Computed values

formula; symmetry; case; theory; remark; result; experimental value
monoclinic Na3GaP2O8; C2/m; lattice parameters set to Na3InP2O8 values; mTASK; -; computed smallest direct gap 6.317 eV; -
monoclinic Fr2AsOCl3F2; Cm; -; HSE06 hybrid DFT; doubtful: it includes the strain energy of another functional's geometry; energy of mixing from Fr2AsOF5 and Fr2AsOCl5 in the I4mm structure 10.55 meV/atom; -
orthorhombic ordered Sc0.4In0.6N; Imm2; -; optB88-vdW; -; computed band gap 1.0 eV; -
monoclinic LiSO3F; C2/m; (001) plane strained biaxially by +1.5%; CHGNet 0.3.0+D3(BJ) (machine-learned potential); -; "energy relative to the unstrained cell 0.798 meV/atom; mean in-plane stress, positive in tension 0.713 GPa"; -
CaGeTe2; R-3m; -; r2SCAN meta-GGA; -; "lattice constant a 4.374 Å; lattice constant c 21.72 Å; density 5.094 g/cm³; mean distance to the nearest neighbour 3.073 Å"; -
tetragonal CaPt3B; P4mm; -; r2SCAN meta-GGA; -; volume 16 Å³ per atom; -
Ag2P2O7; C2/m; -; MACE-MPA-0 (machine-learned potential); -; formation energy -1.6 eV per atom; -
tetragonal AgNi2Ga; P4/mmm; -; DFT (PBEsol); -; "density of states within about 0.2 eV of the Fermi level 0.334 states/eV per atom; shear modulus (Hill average) 71.34 GPa; Young's modulus (Hill average) 188.1 GPa; elastic constant C11 249.4 GPa; elastic constant C12 113.6 GPa; elastic constant C13 152.3 GPa"; -
Al4NP2Bi; P-4m2; on the lattice of Al4NP2Sb; HSE06 hybrid DFT; without LO-TO splitting; highest zone-center phonon frequency 501 cm⁻¹; -
orthorhombic BeHgCdTe3; Imm2; -; DFT (PBEsol); -; "hole mass (harmonic mean over directions) 0.139 m_e; shear modulus (Hill average) 18.42 GPa; Young's modulus (Hill average) 48.85 GPa; Poisson's ratio (Hill average) 0.327; longitudinal speed of sound in a polycrystal 3.306 km/s"; -
tetragonal Zr2PdCu3In2; P-4m2; -; MACE-MPA-0 (machine-learned potential); -; "shear modulus (Hill average) 51.85 GPa; Young's modulus (Hill average) 136.3 GPa; elastic constant C11 205.3 GPa; elastic constant C12 56.48 GPa; elastic constant C13 103.5 GPa; elastic constant C33 164.5 GPa"; -
hcp Cu; P63/mmc; -; EAM (force field); -; volume 12 Å³ per atom; Cu (Fm-3m): volume = 11.81 Å³/atom (diffraction)
tetragonal SrNiSn2Si; I4mm; -; HSE06 hybrid DFT; without LO-TO splitting; highest zone-center phonon frequency 335 cm⁻¹; -
monoclinic Li3H3I2ClBr3; Cm; (001) plane strained biaxially by -0.5%; r2SCAN+D3(BJ)-ATM; -; "mean electronic relative permittivity 2.823; long-wavelength refractive index (mean over directions) 1.680"; -
monoclinic Au2CdSiSeS2Te; Cm; -; DFT (PBEsol); doubtful: it relaxed to a cell whose proportions differ from the given one's by over 8%; "shear modulus (Hill average) 14.60 GPa; Young's modulus (Hill average) 39.39 GPa; highest zone-centre vibration of the computed cell 453.1 cm⁻¹; energy of mixing from Au2CdSiS3Te and Au2CdSiSe3Te in the Cm structure 3.369 meV/atom; Poisson's ratio (Hill average) 0.349; longitudinal speed of sound in a polycrystal 2.969 km/s"; -
half-Heusler TiPtGe; F-43m; +3% biaxial strain in the (110) plane, other dimensions held; WC; -; computed band gap 0.7 eV; -
tetragonal CsAgMgTe2; I-4m2; +3% uniaxial deformation along [100]; r2SCAN meta-GGA; without LO-TO splitting; highest zone-center phonon frequency 243 cm⁻¹; -
tetragonal MoPt2Zn; P4/mmm; -; HSE12+SOC; -; computed band gap 0.0 eV; -
hexagonal ordered RbGaSi0.5Ge0.5; P-6m2; (0001) plane strained biaxially by +1%; BEEF-vdW; -; volume 32 Å³ per atom; -
tetragonal CaAg2S2; I41/amd; -; PET-OMAD-S (machine-learned potential); -; bulk modulus 49 GPa; -
hexagonal KLiSe; P-6m2; -; HSE06 hybrid DFT; -; computed band gap 3.2 eV; -
rhombohedral ordered PbGe0.5Sn0.5; R-3m; -; HSE06 hybrid DFT; -; "elastic constant C33 72.54 GPa; elastic constant C44 17.01 GPa; Poisson's ratio (Hill average) 0.280; longitudinal speed of sound in a polycrystal 2.964 km/s; transverse speed of sound in a polycrystal 1.638 km/s; elastic Debye temperature 165.9 K"; -
tetragonal SrMg2Pb2; I4/mmm; -; PET-MAD-S 1.6 (machine-learned potential); without LO-TO splitting; highest zone-center phonon frequency 279 cm⁻¹; -
trigonal Cd6S3SeTe2; P3m1; -; Stillinger-Weber (force field); -; "shear modulus (Hill average) 28.44 GPa; Young's modulus (Hill average) 72.00 GPa; elastic constant C11 87.59 GPa; elastic constant C12 32.22 GPa; elastic constant C13 30.65 GPa; elastic constant C33 99.89 GPa"; -